Simulation summary

- Cd$_{6}$SSe$_{5}$ (P3m1, trigonal): Stillinger-Weber (force field) volume per atom 27.2 Å3/atom
- PbSb2O6-type SrSb2O6 (P-31m): r2SCAN volume per atom 14.6 Å3/atom [measured: volume 14.35 Å³/atom (294 K, diffraction)]
- HfVO4 (Pc), -3% biaxial strain in the (001) plane: PET-OMat-S (machine-learned potential) volume per atom 10.6 Å3/atom
- GeSi13 (R3m), +3.6% biaxial strain in the (0001) plane: PBEsol volume per atom 21.4 Å3/atom
- Cd2SeTe (Cm): PBEsol volume per atom 31.1 Å3/atom
- Mn$_{4}$V$_{3}$Ta$_{3}$Ge$_{6}$ (P$\bar{6}$2m, hexagonal): PBE volume per atom 14.5 Å3/atom
- PbSnSTe (P4/mmm), at 3 GPa: PET-OMat-S (machine-learned potential) volume per atom 28.8 Å3/atom
- Fe-microcline (FeKSi$_{3}$O$_{8}$): PBE+U volume per atom 15.2 Å3/atom
- tetragonal barium titanium oxide (P4mm, tetragonal), +2% biaxial strain in the (001) plane: rigid-ion Morse (force field) (remark: doubtful) volume per atom 13.1 Å3/atom [measured: unstrained BaTiO3 (P4mm): volume 12.86 Å³/atom (diffraction)]
- TaSiC$_{2}$ (P3m1, trigonal), P3m1 order with 12% unlike pairs: PET-OMAD-S (machine-learned potential) volume per atom 12.2 Å3/atom
- quartz (silicon dioxide) (P3$_{2}$21, trigonal), +1% biaxial strain in the (0001) plane: non-SCC DFTB (tight binding) volume per atom 12.5 Å3/atom [measured: unstrained SiO2 (P3121): volume 12.58 Å³/atom (diffraction)]
- VNbC (P3m1): WC volume per atom 12.3 Å3/atom
- Co3Au (Pm-3m): LDA volume per atom 11.9 Å3/atom
- Pb$_{2}$Cs$_{2}$Cl$_{3}$Br$_{3}$ (P4mm, tetragonal), at 0.5 GPa: PET-MAD-S 1.6 (machine-learned potential) volume per atom 38.4 Å3/atom
- InAlPAs (R3m), +1% biaxial strain in the (0001) plane: PET-OMat-S (machine-learned potential) volume per atom 25.3 Å3/atom
- Mg2SeSO2 (R3m, No. 160): SevenNet-l3i5 (machine-learned potential) volume per atom 15.6 Å3/atom
- ordered AlP$_{0.5}$Sb$_{0.5}$ (R3m, rhombohedral), at 2 GPa: RPBE volume per atom 25.0 Å3/atom
- Sn2SeTe (P4/mmm), +2.25% biaxial strain in the (100) plane: LDA volume per atom 28.8 Å3/atom
- OsHfSi (P$\bar{6}$2m, hexagonal), +2.4% uniaxial strain along [11-20]: PET-OMAD-S (machine-learned potential) volume per atom 15.5 Å3/atom
- zirconium ditelluride (P$\bar{3}$m1, trigonal), +2.25% biaxial strain in the (0001) plane: r2SCAN+rVV10 volume per atom 31.9 Å3/atom
- face-centered cubic iridium, at 1.5 GPa: MEAM (force field) volume per atom 14.1 Å3/atom [measured: Ir (Fm-3m) at ambient pressure: volume 14.15 Å³/atom (diffraction)]
- beta-silicon nitride, started as P63: SevenNet-l3i5 (machine-learned potential) volume per atom 10.6 Å3/atom [measured: volume 10.39 Å³/atom (200 K, diffraction)]
- hexagonal lanthanum(III) oxide, -3% biaxial strain in the (0001) plane: PBE+D3(BJ) volume per atom 16.0 Å3/atom [measured: unstrained La2O3 (Ia-3): volume 18.62 Å³/atom (diffraction)]
- DyNi9Ge4 (I4/mcm): PBE volume per atom 13.1 Å3/atom